Calculated properties

HSE06@PBE run on HfZrO4 (P-4m2), -1% biaxial strain in the (001) plane finished: calculated minimum direct band gap = 6.428 eV
HSEsol run on Ga2PAs (P213, cubic) finished: calculated minimum direct band gap = 0.322 eV [lab value: GaP0.5As0.5 (alloy, F-43m): smallest direct gap = 2.04 eV (polycrystal, 1e+17 carriers per cm³, 300 K, electroreflectance)]
HSE03 run on hexagonal GeO2 finished: calculated minimum direct band gap = 4.893 eV [lab value: band gap = 6.6 eV (hexagonal, quartz type)]
DFT-LDA run on paraelectric LiNbO3 (R-3c) finished: calculated minimum direct band gap = 2.673 eV [lab value: LiNbO3 (R3c): smallest direct gap = 4.12 eV (optical absorption)]
HSE06@PBE run on Al2GeSiO7 (Cm, monoclinic) finished: calculated minimum direct band gap = 5.590 eV
HSE06@PBE run on CdInAlO4 (Imma, orthorhombic) finished: calculated minimum direct band gap = 2.828 eV
DFT-LDA run on InAlN2 (R-3m) finished: calculated minimum direct band gap = 2.109 eV [lab value: Al0.5In0.5N (alloy, wurtzite, P63mc): optical gap = 2.56 eV (film, sputtered on sapphire, degenerate n-type 10^20-10^21 cm-3, Burstein-Moss shifted)]
DFT (PBE) run on Sn2GeSiO8 (P2/m, monoclinic), under biaxial strain of +1.5% in the (001) plane finished: calculated minimum direct band gap = 1.007 eV
HSE06@PBE run on In4AlPAs4 (Cm, monoclinic), under biaxial strain of -2% in the (010) plane finished: calculated minimum direct band gap = 0.906 eV
DFT-LDA run on NaBiO3 (R3c, rhombohedral) finished: calculated minimum direct band gap = 0.538 eV
PBE0 run on SnPbSi6 (R3m, rhombohedral) finished: calculated minimum direct band gap = 0.602 eV
HSE06@PBE run on InGaAlP3 (Imm2), on the lattice of InGaAlAs3 finished: calculated minimum direct band gap = 1.575 eV